Simulation summary

compound & space group & system & theory & remark & calculated minimum direct band gap [eV] & expt. \\
\hline
chalcopyrite copper indium sulfide & I-42d & - & HSE06+D3 & - & 1.39 & band gap = 1.5 eV (optical absorption and thermoreflectance) \\
willemite-type zinc germanate & - & at the r2SCAN geometry & r²SCANh & - & 3.68 & band gap = 4.68 eV \\
cubic BaSnO3 & Pm-3m & on the r2SCAN structure & HISS & - & 4.01 & smallest direct gap = 3.1 eV (cubic perovskite, single crystal, optical transmission) \\
AgSbO3 & Fd-3m & on the r2SCAN structure & TASK & - & 1.65 & band gap = 2.3 eV (powder, spectroscopic ellipsometry) \\
CsSmCdSe3 & Cmcm & - & PBE0 & 4f levels left out & 3.66 & band gap = 2.47 eV (single crystal, (010) face) \\
RbPSe6 & Pca2_1 & using the r2SCAN-rVV10 relaxed structure & B3LYP & it relaxed far from the starting structure & 3.04 & - \\
2-manganese tetraphosphide & P-1 & at the r2SCAN geometry & DD-RSH-CAM & - & 1.94 & MnP4 (monoclinic 8-layer (8L), C2/c): band gap = 0.28 eV (single crystal, thermal gap, twice the resistivity activation energy, resistivity vs temperature) \\
K2Hg3Sn2S8 & Aea2 & - & HSEsol & - & 2.91 & - \\
Cs2HgSn3S8 & P212121 & on the r2SCAN+rVV10 structure & G0W0@r²SCAN & - & 3.08 & band gap = 2.72 eV (orthorhombic) \\
zinc phosphorus trisulfide & C2/m & - & HSE06+D3 & - & 3.52 & - \\
HoNiSb & F-43m & on the r2SCAN structure & LC-ωPBE & 4f levels left out & 5.10 & - \\
barium zinc fluoride & Cmc2_1 & - & PBE0 & - & 7.91 & - \\